First-principles data

* PdAu₂Zn (I4̄m2, tetragonal), at the lattice parameters of NiAu₂Zn: r²SCAN bulk resistivity × MFP, basal plane 13.63 10⁻¹⁶ Ω m², out-of-plane (c-axis) ρλ product 7.092 10⁻¹⁶ Ω m²
* SnSi2 (I41/amd): r²SCAN mass density 3.938 g/cm³, mean nearest-neighbour distance 2.465 Å, a-axis lattice constant 4.096 Å, unit-cell edge length c 17.58 Å, ⟨d_NN⟩ (Sn site, 4-fold coordination) 2.576 Å
* In₂GaF₅ (I4mm, tetragonal), uniaxial [110] strain of +2%: QSGW computed direct band gap 5.750 eV
* Rb₂NaTa₃O₉ (P3̄m1, trigonal), at the lattice parameters of K₂NaTa₃O₉: r2SCAN+D3(BJ)-ATM (remark: without LO-TO splitting) highest optical phonon frequency at Γ 935 cm^-1
* HfNb2Si2C5 (R3m): PET-OMat-S (machine-learned potential) formation energy 0.06 eV/atom
* LiCu₃TiTe₄ (P4̄3m, cubic), +4.5% equibiaxial strain in (111): HLE16 ⟨ε_∞⟩ 6.732, mean long-wavelength refractive index 2.595
* BaSeSO₆ (R3, rhombohedral), +1.6% equibiaxial strain in (0001), other strain components zero: rVV10 (remark: without LO-TO splitting) highest optical phonon frequency at Γ 1166 cm^-1
* CuTaO₃ (C2/m, monoclinic): PBEsol (remark: without LO-TO splitting) highest optical phonon frequency at Γ 909 cm^-1
* RbAuF₆ (R3̄, rhombohedral): r2SCAN+D3(BJ)-ATM (remark: without LO-TO splitting) highest optical phonon frequency at Γ 625 cm^-1
* InAl4P3As2 (R3m), at 3 GPa: DD-r2SCANH computed bandgap 2.01 eV
* MgWO₄ (magnesium tungstate) (I4₁/a, tetragonal): PBEsol average volume per atom 10.8 A^3/atom; vs experimental value: MgWO4 (P2/c): volume = 11.00 Å³/atom (diffraction)
* AuLiCuPSe₄ (I4̄, tetragonal), uniaxial [001] strain of +1.5%: r²SCAN average volume per atom 22.3 A^3/atom
* Zr₂VIn (P4/mmm, tetragonal): HSE06 lowest ω_opt(Γ) (< 0 if imaginary) 115.7 cm^-1
* MoZn₄ (Im3̄m, cubic): HSE06 (remark: doubtful) lowest ω_opt(Γ) (< 0 if imaginary) 35.99 cm^-1
* SrLaZn₃In (P3m1, trigonal): MACE-MPA-0 (machine-learned potential) G_H 24.27 GPa, modulus of elasticity (Hill average) 59.46 GPa, elastic stiffness constant C11 86.22 GPa, elastic stiffness constant C12 24.72 GPa, elastic stiffness constant C13 19.40 GPa, elastic stiffness constant C33 43.60 GPa
* Sr₂NH (strontium nitride hydride) (P3̄m1, trigonal), at the lattice parameters of Ba₂NH: HISS+SOC computed direct band gap 3.020 eV
* Ba₂CaWO₆ (barium calcium tungstate) (C2/m, monoclinic), uniaxial [001] strain of -1%: r²SCAN a-axis lattice constant 10.26 Å, b 5.956 Å, unit-cell edge length c 5.903 Å, mass density 6.683 g/cm³, mean nearest-neighbour distance 2.127 Å, minimum first-shell distance around Ba 2.759 Å
* HgZn₄Te₅ (I4̄m2, tetragonal), under +2.4% shear between [100] and [001]: LDA computed bandgap 0.43 eV
* MgBe₂F₆ (P3̄1m, trigonal): r²SCAN electron effective mass 0.59 m0
* GaBP2 (Cm): LDA bulk elastic modulus 121 GPa
* Cu₂Te₂S (C2/m, monoclinic): HSE06 mean density of states in a window of roughly ±0.2 eV centred on E_F 0.269 states/eV per atom
* Ti6N (P-31m): GFN1-xTB (tight binding) average volume per atom 15.6 A^3/atom
* W2GeSi3 (C2): MACE-MPA-0 (machine-learned potential) average volume per atom 13.8 A^3/atom
* Mg₂NiCu (Fm3̄m, cubic): revTPSS mean density of states in a window of roughly ±0.2 eV centred on E_F 0.422 states/eV per atom, ⟨v_F⟩ 7.840 10⁵ m/s